First-principles data

| crystal | symmetry | system | functional | remark | result | experimental value |
|---|---|---|---|---|---|---|
| Ag2AlGaO4 | R-3m | - | MACE-MPA-0+D3(BJ) (machine-learned potential) | - | cell volume per atom 12 Å³/atom | - |
| TaCuTe5 | Cmcm | - | rVV10 | - | formation enthalpy -0.1 eV atom⁻¹ | - |
| C4S6 | P21/c | at 6 GPa | HSE06+D3(BJ) | - | theoretical direct gap Eg,dir 1.715 eV | - |
| Sr2Fe3O3S2 | Pbam | - | DFT-PBEsol | - | cell volume per atom 14 Å³/atom | - |
| Cd5HgO6 | C2/m | +1.6% isotropic strain within the (001) plane | LAK | - | reflectance R at λ = 589 nm 20.57 %; real refractive index (589 nm) 2.575; 589 nm extinction coefficient 0.432; real refractive index (193 nm) 1.901; 193 nm extinction coefficient 1.011 | - |
| Pb3GeSe4 | Pm | P1 order | r2SCAN+rVV10 | - | formation enthalpy -0.4 eV atom⁻¹ | - |
| Cr4PtPd2Ni3 | P4mm | - | MACE-MPA-0 (machine-learned potential) | not the ground state; without LO-TO splitting | ω_max(Γ) 252 cm^-1 | - |
| SbCr2AlO6 | R3 | - | DFT-PBEsol | - | θD from the mean sound velocity 571.3 K | - |
| Ge3Si3N8 | P-6 | - | PET-OMAD-S (machine-learned potential) | - | polycrystalline shear modulus in the Voigt-Reuss-Hill approximation 88.88 GPa; Young's modulus (Voigt–Reuss–Hill average) 232.8 GPa; stiffness matrix element C11 332.2 GPa; stiffness matrix element C12 161.4 GPa; stiffness matrix element C13 101.9 GPa; stiffness matrix element C33 442.0 GPa | - |
| Pb2ZrSnO6 | P4mm | - | HSEsol | - | theoretical band gap 3.4 eV | - |
| Fe3Pt | P2/m | - | AM05 | - | formation enthalpy 0.0 eV atom⁻¹ | - |
| AlB4N5 | I-4 | - | DFT-r2SCAN | - | theoretical direct gap Eg,dir 5.285 eV | - |
| C5H9Cl4Hg2NO2 | P1 | - | r2SCAN+D3(BJ) | doubtful | hole eff. mass (directional harmonic avg.) 6.623 m_0 | - |
| Mg3La3Pt2Zn | P-62m | - | DFT-PBEsol | - | mean density of states in a window of roughly ±0.2 eV centred on EF 0.640 states/eV per atom | - |
| Cr4SiN3 | P63/mmc | - | PET-OMat-S (machine-learned potential) | not the ground state | polycrystalline shear modulus in the Voigt-Reuss-Hill approximation 74.56 GPa; Young's modulus (Voigt–Reuss–Hill average) 201.2 GPa; stiffness matrix element C11 285.0 GPa; stiffness matrix element C12 156.9 GPa; stiffness matrix element C13 198.4 GPa; stiffness matrix element C33 364.8 GPa | - |
| NaAu3HfTe4 | P-43m | +3.6% isotropic strain within the (001) plane | DFT-HSE06 | - | theoretical band gap 1.1 eV | - |
| Ta4VFe | C2/m | - | DFT-r2SCAN | doubtful | cell volume per atom 16 Å³/atom | - |
| TaC | P6_3/mmc | - | SCAN | - | cell volume per atom 13 Å³/atom | TaC (Fm-3m): volume 11.04 Å³/atom (diffraction) |
| C2H10BN | P2_1/c | P = 1.5 GPa | HSE06+D3 | - | distance from carbon to the furthest atom in its first coordination sphere 1.088 Å; relative change in volume ΔV/V0 -10.08 % | - |
| La3Cr2N6 | I4/mmm | spins alternating (100) planes | AM05 | - | mean density of states in a window of roughly ±0.4 eV centred on EF 0.530 states/eV per atom | - |
| C12H8AgN5O3 | C2 | P = 2 GPa | r2SCAN+D3(BJ) | doubtful | hole eff. mass (directional harmonic avg.) 3.971 m_0 | - |
| TaV4Mo | Cmmm | - | DFT-PBEsol | - | θD from the mean sound velocity 358.8 K | - |
| Mo6IrRh | Pm-3 | - | HISS+SOC | - | theoretical band gap 0.0 eV | - |
| MgPt4Zn3 | I4/mmm | - | HLE17 | - | mean density of states in a window of roughly ±0.2 eV centred on EF 0.192 states/eV per atom | - |
| La3ScTi5Ga6 | F222 | - | DFT-r2SCAN | - | mean density of states in a window of roughly ±0.4 eV centred on EF 0.853 states/eV per atom; spin polarization P close to the Fermi level 11.82 %; maximum site-projected spin moment 0.900 μ_B | - |
| La2Cu2O5 | Pbam | - | BEEF-vdW | - | mean density of states in a window of roughly ±0.4 eV centred on EF 0.247 states/eV per atom | - |
| S | I4/mmm | P = 3 GPa | DFT (LDA) | - | mean density of states in a window of roughly ±0.2 eV centred on EF 0.304 states/eV per atom; average Fermi velocity 9.322 10⁵ m/s | - |
| SmAg2Ge2 | I4/mmm | -2% isotropic strain within the (001) plane | DFT-PBEsol | - | cell volume per atom 19 Å³/atom | - |
| wurtzite GaAs | - | strained +1.8% in shear between [0001] and [1-100] | DFT-r2SCAN | - | theoretical direct gap Eg,dir 0.924 eV | unstrained GaAs (sphalerite, F-43m): band gap 1.43 eV (at Γ) |
| Pb5C2Ge3 | R3m | - | GAM | - | theoretical band gap 0.0 eV | - |
| YFe2Sn2 | I4/mmm | - | PET-OMat-S (machine-learned potential) | - | cell volume per atom 21 Å³/atom | - |
| Pb2SiO4 | Pnma | - | DFT-HSE06 | - | theoretical direct gap Eg,dir 4.478 eV | - |